First-principles data

Au1 Mg1 Sb1 (space group I-4m2), neutral vacant Mg site, biaxial ε∥ = -2% on (001), 24 atoms/cell | HSE06 hybrid DFT | near-Fermi-level density of states (DOS, window half-width ≈ 0.4 eV): 0.142 states/eV per atom
VMoPt14 (space group P4/mmm), neutral Pt vacancy (site 1 of 5), 32-atom cell | PBEsol+DMFT | largest persistent d-electron local moment in the paramagnet: 0.595 μ_B | largest unscreened (instantaneous) d-shell local moment: 1.960 μ_B
(100) Ag2 Cl3 Na1 surface (space group I4/mmm), 3.9 Å thin film | r2SCAN+D4 | calculated energy gap: 2.79 eV
Fe1 Ge1 Ta1 (space group P-62m), Al substitutional on Ge (next to 6 Fe and 3 Ta), dopant: Al, 16.7% | HSE06 hybrid DFT | spin polarization around the Fermi energy: 7.84 % | maximum local spin moment: 2.832 μ_B
Fe6 Mn1 Ni4 Pt3 (space group P4mm) | r2SCAN meta-GGA | near-Fermi-level density of states (DOS, window half-width ≈ 0.4 eV): 0.671 states/eV per atom | spin polarization around the Fermi energy: -55.86 % | maximum local spin moment: 3.714 μ_B
Pt1 Sr3 (space group P312) | HSE06 hybrid DFT | near-Fermi-level density of states (DOS, window half-width ≈ 0.4 eV): 0.514 states/eV per atom
(010) Ga1 N4 Sc3 surface (space group C2/m), 4.7 Å thin film | r2SCAN meta-GGA | calculated minimum vertical band gap: 0.763 eV
shcherbinaite (vanadium pentoxide) | DD-r2SCANH | calculated largest energy gap near the Fermi level: 3.981 eV | calculated gap between the highest occupied and lowest unoccupied levels: 3.981 eV [experiment: band gap = 2.3 eV]
(110) Hf1 N4 Ti2 Zr1 surface (space group P4mm), 4.4 Å thin film | r2SCAN meta-GGA | workfunction: 2.79 eV
Br6 Re1 Tl2 (space group C2/m), 2D form, layer count 1 | vdW-DF2 (remark: not the ground state) | electron affinity (EA): 5.21 eV
CaZrP (space group P4/nmm), (100) surface, 10.2 Å film | HSE06 hybrid DFT (remark: doubtful: it includes the strain energy of another functional's geometry) | γ_surf: 1.24 J/m²
GaTaO4 (space group I41md) | HSE06 hybrid DFT | calculated energy gap: 4.07 eV [experiment: GaTaO4 (P2/c): band gap = 4.61 eV (powder, diffuse reflectance)]
SrNiO₃ (strontium nickelate) (space group P6₃mc), (10-10)-oriented surface, 18.5 Å thin film | PET-OMAD-S+D3(BJ) (machine-learned potential) | γ_surf: 1.00 J/m²
Ca₂SnO₄ (calcium orthostannate) (space group Pbam), Si substitutional on Sn, 1 of 4 replaced | HSE06 hybrid DFT | calculated largest energy gap near the Fermi level: 4.484 eV | calculated gap between the highest occupied and lowest unoccupied levels: 4.484 eV [experiment: undoped Ca2SnO4 (Pbam): band gap = 5.05 eV]
(0001) Au1 Pd3 Sb8 surface (space group R-3), 3.8 Å thin film | optB88-vdW | workfunction: 4.48 eV
F12 Hg2 Mn1 Tc1 (space group C2/m) | BEEF-vdW (remark: doubtful: it includes the strain energy of another functional's geometry) | enthalpy of mixing ΔH_mix from the C2/m end members HgTcF₆ and HgMnF₆: 13.61 meV per atom